CsLiCdO₂ (space group P-1, #2)
functional: HSE06
V/N: 17.5 A^3/atom

TiV₂Ir (space group F-43m, #216)
functional: PET-OMat-S (machine-learned potential)
V/N: 14.1 A^3/atom

Ru₃Al₂B₂ (space group Cmmm, #65)
functional: PET-MAD-S 1.6 (machine-learned potential)
V/N: 11.1 A^3/atom

MgAl₂Se₃S (space group Cm, #8)
functional: r2SCAN
V/N: 24.4 A^3/atom

Sc₄Co₂Cu (space group R-3m, #166)
functional: MACE-MPA-0 (machine-learned potential)
V/N: 17.6 A^3/atom

FeRhAl₂ (space group P4/mmm, #123)
functional: MACE-MPA-0 (machine-learned potential)
V/N: 12.6 A^3/atom

magnesium metagermanate (space group Cm, #8)
functional: r2SCAN
V/N: 10.8 A^3/atom
lab value: MgGeO3 (C2/c): volume 10.88 Å³/atom (293 K, diffraction)

SrFeN₂ (space group P2₁/c, #14)
functional: PET-OMat-S (machine-learned potential)
V/N: 14.5 A^3/atom

Hf₂IrSi₂ (space group P4/mbm, #127)
functional: r2SCAN
V/N: 16.1 A^3/atom

VSnSe₄ (space group P-1, #2)
functional: r2SCAN+rVV10
V/N: 23.4 A^3/atom

La₄SbSeS₂ (space group Pmmm, #47)
functional: PET-MAD-S 1.6 (machine-learned potential)
V/N: 28.5 A^3/atom

Mg₃ZnCd₂S₄Se₂ (space group P1, #1)
functional: HSE06
V/N: 24.1 A^3/atom

Cs₆Sn₂Bi₅Sb (space group P1, #1)
functional: PBEsol
remark: doubtful: it relaxed to a cell whose proportions differ from the given one's by over 8%
V/N: 45.8 A^3/atom

Sc₂SbAsO₈ (space group P-1, #2)
functional: vdW-DF3-opt2
V/N: 11.4 A^3/atom

Fr₂GeAs₂ (space group Ibam, #72)
functional: HSE06
V/N: 39.2 A^3/atom

ordered Ge₀.₅Si₀.₅O₂ (space group Pc, #7)
functional: PBEsol
V/N: 15.5 A^3/atom